DFT results

PET-OMAD-S (machine-learned potential) run on TaSi₂ [C2/m], -2% [001] uniaxial strain finished: volume = 16 Å^3/atom [expt.: unstrained TaSi2 (P6422): volume = 14.47 Å³/atom (diffraction)]
DFT-PBEsol run on MoSi₂ [Pnma] finished: 589 nm reflectivity = 46.48 %, 589 nm refractive index = 5.084, optical constant k at λ = 589 nm = 0.991, 193 nm refractive index = 2.369, optical constant k at λ = 193 nm = 3.777 [expt.: MoSi2 (C11b, I4/mmm): refractive index = 2.52 (single crystal, at 281.8 nm, in the basal plane, ellipsometry)]
DFT (r2SCAN) run on CdGeCl₆ [R3̄] finished: volume = 23 Å^3/atom
DFT (r2SCAN) run on YbCl₂ [Pnnm] (remark: 4f levels left out) finished: Voigt–Reuss–Hill shear modulus = 16.32 GPa, polycrystalline Young's modulus (Hill) = 41.22 GPa, Poisson's ratio (Hill) = 0.263, longitudinal wave velocity of the polycrystalline aggregate = 3.160 km/s, polycrystalline shear wave velocity = 1.793 km/s